When potassium lithium iodide (K4LiI5) in R-3m, rhombohedral is calculated with r2SCAN, the harmonic average of the effective mass of holes over crystal directions is 5.077 m₀.
When Hf2TeSe3 in Cm, monoclinic is calculated with PET-OMat-S (machine-learned potential) (remark: doubtful: it includes the strain energy of another functional's geometry), the excess enthalpy over a mechanical mixture of P-3m1 HfSe2 and P-3m1 HfTe2 is 2.895 meV/atom.
We ran HSE06 on intermetallic HfNb in P21/m, monoclinic and found that its formation energy is 0.1 eV per atom.
We ran r2SCAN on Zn6Cu2Ag2LuLa in Imm2, orthorhombic and found that its Lu–neighbour distance averaged over the 18 closest atoms is 3.259 angstrom.
When intermetallic LuNi4Au in F-43m, cubic is calculated with HSE06 (remark: without LO-TO splitting), the ω_max(Γ) is 324 cm-1.
When Cd5S2Se2Te in R3m is calculated with r2SCAN, the lowest zone-center optical phonon frequency (negative if imaginary) is 38.25 cm-1.
When beryllium cadmium telluride (BeCd3Te4) in I-42m, tetragonal is calculated with PBEsol (remark: without LO-TO splitting), the ω_max(Γ) is 428 cm-1.
We ran r2SCAN on potassium barium vanadium oxide (KBaV2O6) in Fm-3m, cubic and found that its volume per atom is 11 Å³ per atom.
We ran WC on BeAg2SnS4 in I-42m and found that its calculated bandgap energy is 0.4 eV.
We ran HSE06+BSE on α-MgH2 (3 GPa) and found that its binding energy E_b of the lowest-energy direct exciton is 0.518 eV, its lowest optically allowed excitonic transition energy is 5.578 eV and its real part of the complex refractive index at 589 nm with excitonic effects is 2.207. When MgH2 (P42/mnm) at ambient pressure is measured, the refractive index is 1.96 (at 589 nm, greatest principal value).
When intermetallic TiTa2Cr in P4/mmm, tetragonal is calculated with HSE06, the D(E) averaged from about 0.2 eV below to about 0.2 eV above E_F is 0.990 states/eV per atom and the Fermi velocity averaged over the Fermi surface is 3.966 10⁵ m/s.
When Ti6GaSi in Pm-3 is calculated with r2SCAN (remark: doubtful), the λ is 1.121 and the conduction-electron mean free path at 300 K is 0.939 nm.
When cinnabar-type HgTe ((11-20) plane strained biaxially by -2%) is calculated with PBEsol (remark: without LO-TO splitting), the ω_max(Γ) is 168 cm-1. Measurements on HgTe (zinc blende, F-43m) find a highest zone-centre phonon of 116 cm⁻¹ (film, 1.5 K, resonant Raman scattering).
When cadmium scandium indium oxide (Cd2ScIn3O8) in R-3m, rhombohedral is calculated with PBEsol, the formation energy is -1.8 eV per atom.
We ran MACE-MPA-0 (machine-learned potential) on intermetallic InSn in P4/mmm, tetragonal (4 GPa) (remark: doubtful: it relaxed to a cell whose proportions differ from the given one's by over 8%) and found that its lowest zone-center optical phonon frequency (negative if imaginary) is 45.87 cm-1.
We ran PET-MAD-S 1.6 (machine-learned potential) on calcium scandium lithium sulfide (CaScLiS3) in C2/m, monoclinic and found that its volume per atom is 20 Å³ per atom.